DFT results

Q: What does PBE+D4 give for Br1 Cl1 Cs2 (space group R$\bar{3}$m, #166)?
A: The calculated widest gap near the Fermi level is 4.426 eV and the calculated gap between filled and empty levels is 4.426 eV.

Q: What does DFT-LDA give for HfSi2N4 (space group Pm)?
A: The volume is 12.0 Å³ per atom.

Task: estimate the HSE06 hybrid DFT result for the Cl1 Cs2 P1 Ti1(11$\bar{2}$0) surface (space group P$\bar{6}$m2, #187) (4.3 Å thick).
Answer: largest spin moment on one atom 1.383 μB

Task: estimate the PET-OMat-S (machine-learned potential) result for the Al2 Cu1 Ni1(110) surface (space group P4/mmm, #123) (6.1 Å thick).
Answer: surface energy 1.26 J/m²

Q: What does PBEsol+SOC give for a (111)-oriented slab of Cd3 Pd1 (about 7 Å thick, with silver in place of the outermost cadmium) (remark: doubtful)?
A: The density of states within about 0.2 eV of the Fermi level is 0.530 states/eV per atom.

Task: estimate the HSE06@PBE result for stishovite (SiO$_2$).
Answer: calculated widest gap near the Fermi level 7.853 eV and calculated gap between filled and empty levels 7.853 eV
Experimentally, SiO2 (P42/mnm) has an optical gap of 8.75 eV (single crystal, 290 K, optical absorption threshold).

Task: estimate the DFT-LDA result for a sheet of Ga2TeSe (space group R3m) (2 layers) (remark: doubtful).
Answer: electron affinity 4.05 eV

Q: What does GGA-PBE give for C$_{N}$ (next to 3 Hf and 3 Ti) in Hf1 N4 Ti1 Zr2 (space group R3m, #160) (substituted fraction x = 1/16)?
A: The substitution energy is 1.31 eV.